Calculated properties

DFT (r2SCAN) predicts that LiAlS2 in I-42d has a formation energy of -1.47 eV per atom. band alignment in G0W0 (on r2SCAN's bands) predicts that the Ti3Na2O7(100) surface in P21/m, No. 11 has a G0W0 ionization potential of the most stable surface of 6.41 eV and a G0W0 electron affinity of 1.10 eV. r2SCAN+rVV10 gives the (101) surface of Na4Ge2Te5 in P-1 a surface energy σ of 0.30 J/m^2. DFT (r2SCAN) gives Bi2SeO10Te2 in C2/c, No. 15 a V/N of 15.6 Å3/atom. Experiment gives it a volume of 14.83 Å³/atom (173 K, diffraction). band alignment (HSE06, as a correction to r2SCAN) predicts that the (10-1) surface of two-layer pseudowollastonite (CaSiO3) in C2/c has a ΔE_c relative to GaN (HSE06) of 1.19 eV, a HSE06 valence band offset (hole barrier) from GaN of 2.15 eV and a HSE06 barrier min(Φ_e, Φ_h) for injection from GaN at the most stable surface of 1.19 eV. DD-r2SCANH with spin-orbit coupling predicts that Rb4SCl2 in I41/amd, No. 141 has an offset of the lowest direct gap above the band gap computed with DD-r²SCANH of 0.00 eV. DFT (r2SCAN) predicts that the In3ZnBa(100) surface in I4mm, No. 107 has an E_vac − E_F of 3.59 eV. the study of a defect (r2SCAN, against HSE06's band edges) gives calcium incorporated on the ruthenium sublattice (Ca_Ru) in ordered RuSe0.5S1.5 in P21, No. 4 a defect formation energy E_f (E_F at midgap, most favorable chemical potentials) of 2.98 eV and a ΔH_f of the defect at E_F = E_VBM + E_g/2 on its energetically preferred site, in its most favorable growth limit of 2.98 eV.